Within DD-r2SCANH, antifluorite K$_2$S (geometry optimized at the r²SCAN+rVV10 level) is found to have a calculated direct gap E$_g$^dir of 4.97 eV.

chalcopyrite ZnGeP$_2$ [I-42d, tetragonal] (at the r2SCAN geometry) was studied in PBEsol-1/2, where its calculated E$_{gap}$ equals 1.90 eV. When it is measured, the band gap is 2.2 eV (chalcopyrite, 298 K).

the gallium tin sulfide Ga$_2$Sn$_2$S$_5$ [Pna2$_1$, orthorhombic] (at the r2SCAN geometry) was studied in r2SCAN with spin-orbit coupling, where its calculated E$_{gap}$ equals 1.92 eV. When Ga2Sn2S5 (orthorhombic) is measured, the band gap is 2.14 eV.

Within revPBE+D3, VNa$_3$B$_6$O$_{13}$ [P2$_1$2$_1$2$_1$, orthorhombic] is found to have a unit cell dimension a of 7.687 angstrom, a lattice constant b of 10.245 angstrom and a lattice constant c of 12.491 angstrom. As measured, VNa3B6O13 (P212121) has a = 7.736, b = 10.188, c = 12.57 Å (273 K, diffraction, on the paper's own axes).